- KIO4 in I41/a: r2SCAN volume 17.2 Å^3/atom [observed: volume = 17.49 Å³/atom (diffraction)]
- TlCl2 in I4_1/a: r2SCAN volume 31.9 Å^3/atom
- CsHgBO3 in C2/c: r2SCAN volume 21.1 Å^3/atom
- K2AuAs in Cmcm: PBE volume 30.8 Å^3/atom
- KNbO3 in P4mm: r2SCAN+rVV10 volume 12.8 Å^3/atom [observed: volume = 12.98 Å³/atom (diffraction)]
- Na2Ag2GeO4 in Pban: r2SCAN volume 17.2 Å^3/atom
- CuMg4O5 in C2/m: r2SCAN+rVV10 volume 9.3 Å^3/atom
- Sr2BeTeO6 in Fm-3m: r2SCAN volume 11.3 Å^3/atom
- LiFe5S8 in R-3m: r2SCAN volume 17.5 Å^3/atom
- NaFeSb in P4/nmm: r2SCAN+rVV10 volume 22.3 Å^3/atom
- chalcopyrite CuAlSe2: r2SCAN volume 21.6 Å^3/atom [observed: volume = 21.54 Å³/atom (diffraction)]
- LaTc3Si2 in P6/mmm: r2SCAN volume 17.3 Å^3/atom
- Cs2NaInSb2 in Ibam: r2SCAN+rVV10 volume 38.5 Å^3/atom
- YMn4Fe4Ga4 in I4/mmm: PBE volume 14.0 Å^3/atom
- MnSiO4 in C2/m: r2SCAN+U volume 10.3 Å^3/atom
- BaSc2F8 in C2/m: r2SCAN volume 12.3 Å^3/atom